Q: What does r2SCAN+rVV10 with HSE06 band edges give for In on Zn's site in Zn3In2Se6 in R3 (in the growth that favours it most)?
A: The formation energy at the VBM for charge state +1 is -1.16 eV and the formation energy at the VBM for charge state 0 is 0.71 eV.

In experiments on Zr5Te4 (I4/m), the volume is 24.74 Å³/atom (293 K, diffraction).
Task: estimate the r2SCAN result for Zr5Te4 in I4/m, no. 87.
Answer: V/N 25 Å3/atom

Task: estimate the r2SCAN result for the (100) face of Nb5Se4 in I4/m, no. 87 (top layer Se, then Nb).
Answer: work function Φ 4.0 eV

Q: What does r2SCAN with HSE06 band edges give for F on the O site (FO) in Mg2(SeO3)F2 in Pnma, no. 62 (site 4c at 0.16 0.25 0.1)?
A: The N_unpaired (q = +1) is 0.00, the N_unpaired (q = 0) is 1 and the N_unpaired (q = -1) is 0.00.

Task: estimate the HSE06 result for C on As's site in Ga7AlAs8 in F-43m (site 16e at 0.38 0.38 0.38).
Answer: E(0/1-) - E_VBM 0.04 eV and E_CBM - E(0/1-) 1.43 eV

Q: What does r2SCAN with HSE06 band edges give for a missing Sr atom (VSr) in SrBe3O4 in P-62c, no. 190 (remark: further charges may be stable)?
A: The N_unpaired (q = -1) is 1 and the N_unpaired (q = -2) is 0.00.

Task: estimate the HSE06 result for the (10-10) face of MgHgS2 in P3m1, no. 156 (top layer half a plane of MgS, then HgS, from the bulk band edges).
Answer: valence band maximum below the vacuum level 6.3 eV

Task: estimate the r2SCAN result for the (010) face of double perovskite Sr2MnReO6 (top layer O, then O).
Answer: γ_surf 0.9 J/m²

Q: What does r2SCAN+rVV10 with HSE06 band edges give for Sn-site Sb (SbSn) in Ag2CdSnSeS3 in Cm, no. 8?
A: The E(1+/0) - E_VBM is 0.81 eV and the E_CBM - E(1+/0) is 0.32 eV.

Q: What does r2SCAN with HSE06 band edges give for Zr-site Fe (FeZr) in ZrTiO4 in P2/c, no. 13 (remark: further charges may be stable)?
A: The E(0/1-) - E_VBM is 1.47 eV, the E_CBM - E(0/1-) is 3.28 eV, the E(1-/2-) - E_VBM is 3.31 eV and the E_CBM - E(1-/2-) is 1.43 eV.

Q: What does r2SCAN give for the (10-11) face of MgRhF6 in R-3, no. 148 (top layer half a plane of Mg, then F)?
A: The local magnetic moment of the topmost Rh atoms is 0.53 μ_B.

Task: estimate the r2SCAN result for the C–C complex (CAs–CAs) in cubic AlAs.
Answer: lowest calculated energy vs. the NN pair (charge -2, separation 5.68 Å) -0.31 eV

Task: estimate the r2SCAN result for the (112) face of Ba3TiO5 in I4/mcm, no. 140 (top layer half a plane of Ba, then O, from the bulk band edges).
Answer: EA -0.6 eV

Task: estimate the r2SCAN result for the (001) surface of PuRuB2 in Pnma (ending in Ru over Pu).
Answer: mean in-plane tensile surface stress 2.0 N/m

Task: estimate the HSE06 result for B-site Si (SiB) in AgBS2 in R3c, no. 161.
Answer: E(1+/1-) - E_VBM 1.11 eV and E_CBM - E(1+/1-) 1.92 eV

Task: estimate the r2SCAN result for the Cu–La antisite pair in LaCuSe2 in P21/c, no. 14 (charge: 0) (remark: ends as another defect, in which an exchanged atom lies far from the site that it was given).
Answer: formation energy of a close antisite pair 3.67 eV

Task: estimate the r2SCAN with HSE06 band edges result for O-site Cl (Cl_O) in wolframite-type InVO4 in P2/c, no. 13 (site 4g at 0.25 0.12 0.61) (remark: further charges may be stable).
Answer: E(1+/0) - E_VBM 2.54 eV and E_CBM - E(1+/0) 0.49 eV

Q: What does r2SCAN+U give for the (001) face of SrTi4O8 in P-1, no. 2 (top layer half a plane of Sr, then 3 O) (remark: The ionisation energy lies outside the usual range, so it may be wrong)?
A: The calculated electronic band gap of the surface is 0.68 eV.

Task: estimate the HSE06 result for the (11-1) face of Ag2GeTe3 in Cc, no. 9 (top layer Te, then Te and AgGe, from the bulk band edges).
Answer: EA 4.6 eV

Q: What does r2SCAN+rVV10 give for the (110) surface of AgAlSiSe4 in I-4 (ending in half a plane of Se over Al and, on the other side, ending in half a plane of Se over AgSiSe2)?
A: The mean E_surf is 0.82 J/m² and the mean tensile surface stress averaged over in-plane directions is 0.8 N/m.

Q: What does HSE06 give for interstitial H (H_i) in B1 MgO?
A: The net spin moment at charge +1 is 0 μ_B and the net spin moment at charge -1 is 0 μ_B.

Q: What does r2SCAN give for dilute Nb-site La (LaNb) in WC-type NbN in P-6m2, no. 187?
A: The solution energy at the solubility limit is 4.59 eV and the misfit volume ΔV is 11.4 Å³ per solute atom.

Q: What does r2SCAN give for the (0001) face of Zr5AlSn3 in P63/mcm, no. 193 (top layer 2 Zr (out of Zr2Al), then Zr3Sn3 and, on the other side, top layer Al (out of Zr2Al), then Zr3Sn3)?
A: The mean E_surf is 1.69 J/m² and the mean tensile surface stress averaged over in-plane directions is 1.5 N/m.

Q: What does r2SCAN give for the (101) face of Ba3Ti2S7 in I4/mmm, no. 139 (top layer half a plane of Ba, then S)?
A: The surface relaxation Δz of the outer Ba atoms (relative to the slab center, outward positive) is -0.33 angstrom.

Task: estimate the HSE06 result for the Mg–C complex (MgGa–CO) in beta-Ga2O3 (remark: C_O–Mg_Ga(+5) has rearranged away from the named sites; C_O–Mg_Ga(+5) may not be converged; the host may rearrange around C_O–Mg_Ga(+5); shallow levels aren't counted).
Answer: most positive stable net charge 5 e

Q: What does r2SCAN+rVV10 with HSE06 band edges give for S-site P (PS) in RbPaS3 in Pm-3m, no. 221 (in the growth that favours it most)?
A: The formation energy at the VBM for charge state +3 is 0.18 eV, the formation energy at the VBM for charge state +2 is 0.25 eV, the formation energy at the VBM for charge state +1 is 0.81 eV, the formation energy at the VBM for charge state 0 is 1.59 eV and the formation energy at the VBM for charge state -1 is 2.44 eV.

Q: What does r2SCAN with HSE06 band edges give for S-site O (OS) in Th2S5 in Pbcn, no. 60 (site 4c at 0 0.75 0.25, in the growth that favours it most)?
A: The formation energy at the VBM for charge state +2 is 1.82 eV, the formation energy at the VBM for charge state 0 is 1.79 eV, the formation energy at the VBM for charge state -2 is 6.32 eV, the formation energy at the VBM for charge state -3 is 8.87 eV and the formation energy at the VBM for charge state -4 is 11.09 eV.

Q: What does r2SCAN give for the (100) surface of YHfAu4 in P4/mmm (ending in half a plane of HfAu2 over YAu2)?
A: The mean in-plane tensile surface stress is 0.7 N/m.

Task: estimate the DD-RSH-CAM result for O vacancy in AlVO4 in P-1 (site 2i at 0.16 0.37 0.67) (remark: further charges may be stable).
Answer: E(2+/1+) - E_VBM 2.33 eV, E_CBM - E(2+/1+) 4.28 eV, E(1+/0) - E_VBM 5.34 eV and E_CBM - E(1+/0) 1.27 eV

Q: What does HSE06 give for the (001) face of trirutile CoSb2O6 (top layer SbO2, then SbO2, from the bulk band edges)?
A: The EA is 4.4 eV.

Task: estimate the PBE0 result for the Li–Ga complex (Li_i–Ga_Si) in low quartz (SiO2) (remark: Ga_Si–Li_i(-2) can rearrange into a lower defect; the host may rearrange around Ga_Si–Li_i(-2); some electrons of Ga_Si–Li_i(-2) may be the host's own; Ga_Si–Li_i can rearrange into a lower defect; the host may rearrange around Li_i(-1)).
Answer: E_bind (energy released on pairing) for (Ga_Si-Li_i)²⁻ from Ga_Si¹⁻ + Li_i¹⁻ 0.07 eV

Q: What does HSE06 give for the (010) face of ZnFe2(SeO3)4 in Pc, no. 7 (top layer 2 O, then Se, from the bulk band edges)?
A: The EA is 4.7 eV.